First-principles data

Calculations on MoNCl3 [P-1] with r²SCAN yield a volume of 26.3 Å³ per atom. Experimentally, it has a volume of 24.49 Å³/atom (diffraction). With r²SCAN, without spin-orbit coupling, averaged at 300 K, over all directions, we obtain for B4C (tetraboron carbide) [Cm, monoclinic] a mean hole mass of 0.58 mₑ. With HSEsol, we obtain for forsterite (dimagnesium silicate) [Pnma, orthorhombic] a calculated least direct gap of 6.71 eV, a density of 3.29 g/cm³ and an energy above competing phases of -24 meV/atom. Experimentally, it has a band gap of 8.8 eV (forsterite, 298 K, approximate value) and a density of 3.21 g/cm³ (orthorhombic, 298 K). Calculations on Ba15Zr12Ti4SnO48 [R3m, rhombohedral] with r²SCANh yield a calculated band gap of 3.43 eV. Calculations on ScAgIn2 [P4/mmm, tetragonal] with r²SCAN yield a density of 7.56 g/cm³, an energy above competing phases of 29 meV/atom, a cohesive energy of 3.28 eV/atom and a states at Fermi level of 0.56 per eV per atom. With PBEsol, we obtain for AuTi5N4 [R-3m, rhombohedral] (compare: mixture) a volume in PBEsol of 10.80 Å³ per atom and a formation energy in PBEsol of -1.638 eV per atom. Calculations on the (010) surface of MnRu6Al5 [Cmmm] with r²SCAN (remark: on (010), O next to Al and Ru, H to Ru) yield an energy of H2O's fragments side by side in r2SCAN of -1.50 eV. With r²SCAN+rVV10, we obtain for Y2SbSe [R-3m, rhombohedral] a magnetic moment of 0.00 μB per atom.